Calculated properties

r2SCAN+rVV10 run on γ-indium monoselenide finished: formation energy from the elements = -0.65 eV atom⁻¹ [experiment: formation enthalpy -118 kJ/mol (at 298 K)]
r²SCAN run on CaAlSiH (P4/nmm) finished: formation energy from the elements = -0.46 eV atom⁻¹